{"formula": "Al₅Ti₄Ir", "sg": "P4/mmm", "xc": "HISS", "calculated electronic band gap [eV]": 0.00}
{"formula": "C₃₀H₁₅IN₉", "sg": "P1", "xc": "LDA", "maximum site-projected spin moment [μB]": 0.000}
{"formula": "Ba3Mn2O3S4", "sg": "P63", "xc": "r²SCAN+rVV10", "total magnetic moment per atom [μ_B/atom]": 0.50}
{"formula": "Li5Co2S4Br", "sg": "Imm2", "xc": "PET-OMat-S (machine-learned potential)", "formation energy from the elements [eV atom⁻¹]": -0.95}
{"formula": "ZnRh₇", "sg": "Fm-3m", "xc": "HSE12s", "electronic density of states near the Fermi level (within about 0.2 eV) [states/eV per atom]": 0.614, "arithmetic mean of the Voigt and Reuss shear moduli [GPa]": 140.8, "Hill-averaged Young's modulus [GPa]": 359.8, "c11 [GPa]": 408.3, "c12 [GPa]": 199.7, "c44 [GPa]": 172.2}
{"formula": "Sc3FeO6", "sg": "Cmc21", "case": "spins alternating (001) planes", "xc": "WC", "total magnetic moment per atom [μ_B/atom]": 0.00}
{"formula": "PtCs₂TeO₆", "sg": "P-3m1", "xc": "PBEsol", "remark": "doubtful: two programs disagree under PBEsol", "calculated smallest direct gap [eV]": 2.774}
{"formula": "CdI₂ (cadmium diiodide)", "sg": "R-3m", "xc": "r²SCAN+D3(BJ)", "calculated smallest direct gap [eV]": 2.889, "measured": "CdI2 (P63mc): smallest direct gap = 3.8 eV (at an unstated temperature, by optical reflectivity, on a single crystal)"}